First-principles data

tetragonal Ba2 O6 Ta1 Ti1 (P4/mmm), under +2.25% shear between [100] and [001]
functional: DFT-PBE
density of states within about 0.2 eV of the Fermi level: 0.236 states/eV per atom
energy relative to the unstrained cell: 2.062 meV/atom
shear stress: 2.172 GPa

orthorhombic stannous oxide (Pmn2$_{1}$)
functional: DFT (LDA)
lowest optical phonon at the zone centre (negative if imaginary): 100.1 cm⁻¹

tetragonal In1 O8 Si2 Ta1 (I$\bar{4}$m2)
functional: DFT-PBE
volume: 11 Å³ per atom

orthorhombic ordered Cd$_{0.5}$Zn$_{0.5}$S (Ima2), biaxial ε$_{∥}$ = -1.5%, (100) plane
functional: HSE06@PBE
computed band gap: 2.4 eV

orthorhombic perovskite BTO, biaxial ε$_{∥}$ = +2.4%, (001) plane
functional: GW (G₀W₀@PBE)
computed band gap: 3.8 eV
measured: unstrained BaTiO3 (tetragonal, P4mm): band gap 3.2 eV

rhombohedral Al1 Cu1 S1 Se1 (R3m)
functional: revPBE+D3(BJ)
volume: 19 Å³ per atom

rhombohedral ordered GaAs$_{0.25}$Sb$_{0.75}$ (R3m), cell parameters taken from In$_{4}$AsSb$_{3}$
functional: LAK
remark: doubtful
density of states within about 0.2 eV of the Fermi level: 0.033 states/eV per atom

rhombohedral Cd1 Pb1 S2 (R$\bar{3}$m)
functional: hybrid DFT (HSE06)
computed smallest direct gap: 1.771 eV

orthorhombic ordered W$_{0.25}$Mo$_{0.75}$Te$_{2}$ (Imm2), uniaxially strained by -2.4% along [010]
functional: rev-vdW-DF2
longest distance from W to its first shell of neighbours: 2.734 Å
mean transverse strain: 0.227 %

monoclinic Al3 As3 Ga1 In2 N3 (Cm)
functional: DFT-PBEsol
energy of formation: -0.3 eV per atom

monoclinic Bi1 Cu1 Mn2 Se4 (Cm), uniaxially strained by +2% along [010]
functional: DFT-PBEsol
lattice constant a: 13.91 Å
lattice constant b: 4.202 Å
lattice constant c: 6.601 Å
density: 6.029 g/cm³
mean distance to the nearest neighbour: 2.463 Å
shortest distance from Cu to its first shell of neighbours: 2.402 Å

trigonal C6 Si5 Zr1 (P31m)
functional: DFT-PBE
volume: 11 Å³ per atom

trigonal S4 Sn3 Zn1 (P3m1)
functional: DFT (LDA)
computed smallest direct gap: 1.032 eV

ordered MoSe$_{0.5}$S$_{1.5}$, 2D slab, uniaxial strain of +2.4% parallel to the shortest primitive vector
functional: DFT-PBEsol
remark: doubtful
electron affinity: 4.0 eV

tetragonal C1 N1 Nb1 Ti1 (P4/mmm)
functional: DFT-PBEsol
elastic constant C13: 124.4 GPa
elastic constant C33: 675.9 GPa
elastic constant C44: 168.7 GPa
Poisson's ratio (Hill average): 0.228
longitudinal speed of sound in a polycrystal: 9.253 km/s
transverse speed of sound in a polycrystal: 5.490 km/s
measured: C1 N1 Nb1 Ti1 (alloy, Fm-3m): Poisson's ratio 0.22 (sound velocity)

TaMoC2 (P4/mmm)
functional: DFT-PBEsol
bulk modulus: 350 GPa